Calculated properties

crystal, symmetry, case, theory, remark, result, measured
Lu2TeS, P6_3/mmc, -, PET-OMat-S (machine-learned potential), -, volume 23.1 Å³/atom, -
Zr3TiO8, I-42m, "(001) biaxial strain, ε∥ = +1.6%, ε⊥ = 0", mBJ, doubtful, mean electron mass 3.04 m_e, -
MnP-type IrSi, Pnma, +1% biaxial strain in the (001) plane, WC, -, calculated band gap 0.00 eV, -
HfZrVTe6, Cm, alternating spin-up and spin-down (001) planes, HSEsol, -, calculated band gap 0.00 eV, -
MnAg2Sn, Fm-3m, on the lattice of MnPd2Sn, r2SCAN meta-GGA, -, net moment 1.05 μB/atom, -
MnCo2Ge, Fm-3m, under biaxial strain of -1.5% in the (001) plane, GGA-PBEsol, -, net moment 1.25 μB/atom, "unstrained MnCo2Ge (Fm-3m): saturation moment per atom = 1.245 μB (5 K, SQUID magnetometry)"
BiSbSe3, P21/m, -, HSE06 hybrid DFT, -, calculated smallest direct gap 0.951 eV, -
Nb3Ir3Ge2Si, P-62m, -, PET-OMat-S (machine-learned potential), -, volume 15.6 Å³/atom, -
Nb4GaC2, R-3m, -, r2SCAN+rVV10, -, volume 14.3 Å³/atom, -
A-La2O3, -, under +4.5% shear between [1-100] and [0001], PBEsol+D3(BJ), -, calculated smallest direct gap 3.854 eV, "La2O3 (C-form, Ia-3): optical gap = 5.6 eV (film, onset of strong absorption, UV absorption edge)"
La2InO2, I4/mmm, -, HSEsol, -, density of states within about 0.2 eV of the Fermi level 0.582 states/eV per atom, -
perovskite MgGeO3, Pnma, -, DFT-LDA, -, mean electron mass 0.40 m_e, -
TaTiVHfS8, P2/m, -, SOGGA11, doubtful: it includes the strain energy of another functional's geometry, energy of formation -1.14 eV/atom, -
Hf4ZrMn5, P4/mmm, alternating spin-up and spin-down (110) planes, v2-sregTM, -, density of states within about 0.4 eV of the Fermi level 1.466 states/eV per atom; largest spin moment on one atom 0.301 μB, -
InCrO2, C2/m, -, r2SCAN meta-GGA, doubtful: it includes the strain energy of another functional's geometry, energy of formation -1.88 eV/atom, -
Mg2PdO3, Immm, -, vdW-DF, -, density of states within about 0.2 eV of the Fermi level 0.692 states/eV per atom, -
B20 CrGe, P2_13, P = 9 GPa, TASK, -, density of states within about 0.2 eV of the Fermi level 0.536 states/eV per atom; spin polarisation near the Fermi level -22.34 %; largest spin moment on one atom 2.043 μB, -
TaIr7, Fm-3m, -, PET-OMat-S (machine-learned potential), without LO-TO splitting, top optical phonon 195 cm-1, -
Li2LaNi, Cmcm, -, HSE06 hybrid DFT, -, calculated band gap 0.00 eV, -
Pd6NiBi, P4/mmm, +1% uniaxial strain along [001], PET-OMat-S (machine-learned potential), -, volume 16.0 Å³/atom, -
TiW2Al6, C222, P = 6 GPa, DFT-LDA, -, density of states within about 0.2 eV of the Fermi level 0.790 states/eV per atom, -
Mg2RuH6, Fm-3m, -1% [111] uniaxial strain, GGA-PBEsol, -, mean electron mass 0.71 m_e, -
TiTaRu2Ga4, P4mm, -, AM05, doubtful: it includes the strain energy of another functional's geometry, energy of formation -0.28 eV/atom, -
La2CuIrAs2O2, P-4m2, under biaxial strain of -4.5% in the (001) plane, r2SCAN meta-GGA, -, strain normal to the (001) plane 6.280 %, -
GdPdSn, P-62m, same cell size and shape as GdPdAl, LDA+U, -, density of states within about 0.2 eV of the Fermi level 0.343 states/eV per atom; spin polarisation near the Fermi level 13.02 %; largest spin moment on one atom 6.930 μB, -
TiPt3Au2, Cmmm, -, BEEF-vdW, -, energy of formation -0.42 eV/atom, -
Pb2TiBiSe6, R-3, "-3% biaxial strain in the (0001) plane, other dimensions held", HSE06 hybrid DFT, -, calculated band gap 0.00 eV, -
SiO2, P2_1, under +1.5% shear between [100] and [010], GGA-PBEsol, -, hole mass (harmonic mean over directions) 2.361 m_e; energy relative to the unstrained cell 0.244 meV/atom; shear stress 0.345 GPa, -
Ta3Ru3GeSi2, P-62m, -, GGA-PBEsol, -, bulk modulus 255 GPa, -
Sr2CoZnO2Te2, P3m1, -, MACE-MPA-0 (machine-learned potential), -, elastic constant C44 21.08 GPa; Poisson's ratio (Hill average) 0.297; longitudinal speed of sound in a polycrystal 3.853 km/s; transverse speed of sound in a polycrystal 2.069 km/s; elastic Debye temperature 240.0 K, -
MgSiB4, P6/mmm, -, mBEEF, -, energy of formation 0.21 eV/atom, -
MgPd4O8, R-3m, -, PET-OMat-S (machine-learned potential), -, volume 12.9 Å³/atom, -